According to MACE-MPA-0 (machine-learned potential), BaCa2O3 (Immm) (on the lattice of BaSr2O3) (remark: without LO-TO splitting) has an ω_max(Γ) of 312 cm-1.

According to DFT-PBEsol, Al2HgSeTe3 (P1) (remark: without LO-TO splitting) has an ω_max(Γ) of 345 cm-1.

According to vdW-DF3-opt2, tetradymite-type Sb2SeTe2 (R-3m) (remark: without LO-TO splitting) has an ω_max(Γ) of 174 cm-1. As measured, it has a highest zone-centre phonon of 168 cm⁻¹ (rhombohedral tetradymite-type, 300 K, polarised micro-Raman).

According to MACE-MPA-0 (machine-learned potential), ZrCo2P2 (zirconium cobalt phosphide) (P-3m1) (under uniaxial strain of +3% in the [11-20] direction, other dimensions fixed) (remark: without LO-TO splitting) has an ω_max(Γ) of 359 cm-1.

At the DFT-r2SCAN level, CsAgO2 (cesium silver oxide) (C2/c) (remark: without LO-TO splitting) shows an ω_max(Γ) of 592 cm-1.

According to r2SCAN+D3(BJ), Cs2LiAuF6 (cesium lithium gold fluoride) (I4/mmm) (shear strain of +2.25% between the [110] and [001] directions) (remark: without LO-TO splitting) has an ω_max(Γ) of 590 cm-1.

At the DFT-PBEsol level, Sn2Zn2S3Se (Cm) (remark: without LO-TO splitting) shows an ω_max(Γ) of 309 cm-1.

According to SevenNet-0 (machine-learned potential), Ag3ScIn2Te6 (silver scandium indium telluride) (C2) (remark: without LO-TO splitting) has an ω_max(Γ) of 217 cm-1.

At the EAM (force field) level, CoAl4 (R-3m) (remark: without LO-TO splitting) shows an ω_max(Γ) of 291 cm-1.

At the DFT-PBEsol level, LuCuSe2 (lutetium copper selenide) (Pnma) (remark: without LO-TO splitting) shows an ω_max(Γ) of 236 cm-1.

At the PET-OMAD-S (machine-learned potential) level, intermetallic Ta3Cu (Cmmm) (remark: without LO-TO splitting) shows an ω_max(Γ) of 211 cm-1.

According to rVV10, Pt2Se3Te (P3m1) (at 1 GPa) (remark: without LO-TO splitting) has an ω_max(Γ) of 201 cm-1.

At the DFT-HSE06 level, Nb3CN2 (Amm2) (remark: without LO-TO splitting) shows an ω_max(Γ) of 736 cm-1.

According to r2SCAN+D3(BJ), In4Se5S (Cm) (under uniaxial strain of +2.4% in the [010] direction, other dimensions fixed) (remark: without LO-TO splitting) has an ω_max(Γ) of 287 cm-1.

According to DFT-PBEsol, KBC (P63/mmc) (remark: without LO-TO splitting) has an ω_max(Γ) of 957 cm-1.

According to MACE-MPA-0 (machine-learned potential), intermetallic HfRuIrAl (F-43m) (ε_[111] = +1%, uniaxial) (remark: without LO-TO splitting) has an ω_max(Γ) of 289 cm-1.

According to DFT-PBEsol, anti-rutile Ti2N ((110) biaxial strain, ε = -3%) (remark: without LO-TO splitting) has an ω_max(Γ) of 742 cm-1.

According to DFT-PBEsol, intermetallic RuPt (P4/mmm) (shear strain of +2.25% between the [100] and [001] directions) (remark: without LO-TO splitting) has an ω_max(Γ) of 216 cm-1.

At the DFT-r2SCAN level, Mg2SSe (P-4m2) (+0.5% biaxial strain in the (100) plane) (remark: without LO-TO splitting) shows an ω_max(Γ) of 333 cm-1.

At the DFT-PBEsol level, WGe (tungsten germanide) (P4/nmm) (remark: without LO-TO splitting) shows an ω_max(Γ) of 230 cm-1.

According to PBEsol+D3, In4P3Bi (P-43m) (remark: without LO-TO splitting) has an ω_max(Γ) of 298 cm-1.

At the DFT-r2SCAN level, MgBaAsF (P4/nmm) (remark: without LO-TO splitting) shows an ω_max(Γ) of 321 cm-1.

At the MACE-MPA-0 (machine-learned potential) level, HfZr3N (Pm-3m) (remark: without LO-TO splitting) shows an ω_max(Γ) of 446 cm-1.

According to DFT-PBEsol, nine-layer rhombohedral RuBaO3 (remark: without LO-TO splitting) has an ω_max(Γ) of 671 cm-1. Measurements on it find a highest zone-centre phonon of 625 cm⁻¹ (9-layer polytype, single crystal, 300 K, Raman scattering).

At the r2SCAN+rVV10 level, Ge3Sb2S6 (R3m) (remark: without LO-TO splitting) shows an ω_max(Γ) of 319 cm-1.

At the Stillinger-Weber (force field) level, Hg5S3Se2 (R3m) (remark: without LO-TO splitting) shows an ω_max(Γ) of 343 cm-1.

According to rVV10, Nb3VO10 (niobium vanadium oxide) (Pm) (remark: without LO-TO splitting) has an ω_max(Γ) of 954 cm-1.

At the r2SCAN+rVV10 level, Ge2As2S5 (P-3m1) (remark: without LO-TO splitting) shows an ω_max(Γ) of 314 cm-1.

According to SevenNet-0 (machine-learned potential), hcp Pt (remark: without LO-TO splitting) has an ω_max(Γ) of 121 cm-1.

According to DFT-r2SCAN, Y6C2NO3 (C2/m) (remark: without LO-TO splitting) has an ω_max(Γ) of 562 cm-1.

According to DFT-PBEsol, intermetallic TaNb2Mo2Rh (I4mm) (external pressure of 8 GPa) (remark: without LO-TO splitting) has an ω_max(Γ) of 270 cm-1.

According to rVV10+U+SOC, CeSnO4 (cerium tin oxide) (P4/mmm) ((001) biaxial strain, ε = -3%) (remark: without LO-TO splitting) has an ω_max(Γ) of 601 cm-1.